Formula; Space group; Case; Functional; Volume [Å³/atom]; measured
PrRh2P2; P4/nmm; -; r²SCAN; 16.7; -
Ba₈MnNb₇O₂₈; #8; -; r²SCAN; 20.1; -
half-Heusler BiNiY; #216; -; r²SCAN+rVV10; 22.1; -
Ga₄LaNd₃O₁₂; #6; -; r²SCAN; 11.6; -
Sc24In7AlS48; R3; -; r²SCAN; 21.3; -
anti-CdI2-type dititanium oxide; -; -; r²SCAN; 12.1; -
GaHf₂In₄; #127; -; r²SCAN; 22.2; -
SrCd4Sn2; P42/mnm; -; r²SCAN; 26.6; -
Bi₃GeS₆; #148; -; r²SCAN+rVV10; 25.6; -
K₂O₂₂U₇; #55; -; r²SCAN; 16.0; volume 15.79 Å³/atom (diffraction)
Hf₁₂NbO₃₂Sn₃; #1; -; r²SCAN; 12.2; -
Co(H₂PO₂)Cl·H₂O; #61; -; r²SCAN; 11.6; volume 11.50 Å³/atom (diffraction)
Ge₅SSe₄; #12; -; r²SCAN; 21.7; -
MnZn5; Cmmm; -; r²SCAN; 13.9; -
MgRh₂Te₄; #12; ISPIN = 1; r²SCAN+rVV10; 25.1; -
Ba₂O₅Y₂; #12; -; r²SCAN; 17.4; -